Calculated properties

Q: What does GGA-PBEsol give for CaLaZn2As2 [P-3m1]?
A: The Voigt–Reuss–Hill shear modulus is 40.89 GPa, the VRH-averaged elastic modulus E is 100.1 GPa, the elastic constant C11 is 133.6 GPa, the elastic constant C12 is 35.12 GPa, the elastic constant C13 is 37.92 GPa and the elastic constant C33 is 74.82 GPa.

Task: estimate the LAK result for cubic Y2CuGa [Fm-3m].
Answer: mean density of states in a window of roughly ±0.2 eV centred on E_F 0.581 states/eV per atom and average band velocity magnitude at E_F 3.519 10⁵ m/s

Q: What does r²SCAN give for rhombohedral Mo2Mn3Si [R-3m] (on the lattice of Nb2Mn3Si)?
A: The average nearest-neighbor distance is 2.571 Å and the average nearest-neighbor distance at the 16-coordinate Mo site is 2.888 Å.

Q: What does GGA-PBEsol give for orthorhombic TiMoN2 [Pnnm]?
A: The θ_D from elastic constants is 834.5 K.

Q: What does MS2 give for VP [I41md]?
A: The mean atomic volume is 13 Å³ per atom.
In experiments on VP (P63/mmc), the volume is 13.62 Å³/atom (diffraction).

Task: estimate the SevenNet-0+D3(BJ) (machine-learned potential) result for LuSeCl [F-43m].
Answer: elastic constant C11 159.8 GPa, elastic constant C12 31.05 GPa and elastic constant C44 -0.12 GPa

Task: estimate the r²SCAN result for rhombohedral Hg2Cu3S3Te2 [R3m].
Answer: lowest zone-center optical phonon frequency (negative if imaginary) 16.54 1/cm

Task: estimate the MS-PBEl result for rhombohedral CaLa2Ir [R-3m].
Answer: mean atomic volume 38 Å³ per atom